Formula  Space group  System  Method  Remark  Result  expt.
Co2PtAl  Pmmm  +1.6% biaxial strain in the (100) plane, other dimensions held  GGA-PBEsol  -  net magnetic moment μ 0.6 μB per atom  -
AlGa2N3  Cmc2_1  +3.6% uniaxial strain along [010]  GGA-PBEsol  -  cell parameter a 9.375 Å; b lattice parameter 5.662 Å; cell length c 5.092 Å; density 5.122 g/cm3; average nearest-neighbor distance ⟨dNN⟩ 1.918 Å; shortest N–neighbor distance in the first coordination shell 1.898 Å  -
AlNbO4  Cmmm  +3% uniaxial strain along [001]  DFT-LDA  -  mean atomic volume 10 A^3/atom  -
Fe2PtPd  P4/mmm  -  MACE-MPA-0 (machine-learned potential)  -  enthalpy of formation -0.1 eV/atom  -
half-Heusler TaRuSb  -  -  GGA-PBE  -  arithmetic mean of the Voigt and Reuss shear moduli 70.64 GPa; Hill-averaged Young's modulus 187.1 GPa; elastic stiffness c11 268.8 GPa; elastic stiffness c12 131.6 GPa; elastic stiffness c44 72.02 GPa  -
CuBr  -  2D slab  vdW-DF  -  electron affinity χ 3.8 eV  -
rock-salt ZnO  -  +0.8% biaxial strain in the (001) plane  RPBE  -  effective mass of electrons 0.20 mₑ  unstrained ZnO (hexagonal (C6v), P63mc): electron mass = 0.28 m_e (single crystal)
CdZn2O3  Cm  +0.75% shear strain between [100] and [010]  GGA-PBEsol  -  strain energy 0.060 meV per atom; shear stress τ 0.200 GPa  -
Mg3Cd5  P3m1  -  MACE-MPA-0 (machine-learned potential)  -  mean atomic volume 23 A^3/atom  -
Ga4TeSeS2  -  2D slab, +2% biaxial strain in its plane  PBE0@PBE  -  calculated band gap 2.8 eV  -
PbFe2TiO6  R3  -  SevenNet-l3i5 (machine-learned potential)  without LO-TO splitting  highest optical phonon frequency at Γ 630 cm⁻¹  -
PbHg3Se2Te2  R3m  -  GGA-PBE  -  enthalpy of formation -0.1 eV/atom  -
TaW3N4  Amm2  +2% biaxial strain in the (001) plane  GGA-PBE  -  D(E) averaged from about 0.2 eV below to about 0.2 eV above EF 0.501 states/eV per atom; strain energy 18.56 meV per atom; mean biaxial stress (tension positive) 13.87 GPa  -
Mn2Fe2Co  Cm  +3.6% biaxial strain in the (001) plane, other dimensions held  GGA-PBEsol  doubtful  average nearest-neighbor distance ⟨dNN⟩ 2.440 Å; shortest Fe–neighbor distance in the first coordination shell 2.445 Å; maximum distance from Fe to its first-shell neighbors 2.540 Å  -
LiBiF6  R-3  -  PBE+D3  doubtful  hole effective mass mh* harmonically averaged over directions 6.790 mₑ  -
Ta5Nb5Si6  I-4  +0.8% biaxial strain in the (001) plane  GGA-PBE  -  mean atomic volume 16 A^3/atom  -
Ta2O5  I4/mmm  -  DFT-LDA  doubtful: it includes the strain energy of another functional's geometry  enthalpy of formation -3.0 eV/atom  Ta2O5 (phase not stated): formation enthalpy = -2100 kJ/mol (298 K)
NaLaRu2O6  Amm2  +3% biaxial strain in the (001) plane, other dimensions held  GGA-PBE  -  average nearest-neighbor distance ⟨dNN⟩ 2.123 Å; shortest O–neighbor distance in the first coordination shell 1.902 Å; maximum distance from O to its first-shell neighbors 2.106 Å  -
PbSe  Cmcm  -  rev-vdW-DF2  doubtful  total energy with respect to the Pm-3m structure -162.4 meV per atom  -
SnSi3  P3m1  -  GGA-PBEsol  -  mean atomic volume 23 A^3/atom  -
rock-salt ZrN  Fm-3m  +2% biaxial strain in the (001) plane  GGA-PBEsol  without LO-TO splitting  highest optical phonon frequency at Γ 514 cm⁻¹  -
MgZn2S3  P3m1  -  DFT-LDA  -  mean atomic volume 20 A^3/atom  -
Cr2Rh3Sb  P-3m1  -  GGA-PBE  -  mean atomic volume 15 A^3/atom  -
monoclinic BaBiO3  C2/m  -2.4% biaxial strain in the (010) plane  GGA-PBEsol  -  mean atomic volume 16 A^3/atom  unstrained BaBiO3 (C2/m): volume = 16.51 Å³/atom (diffraction)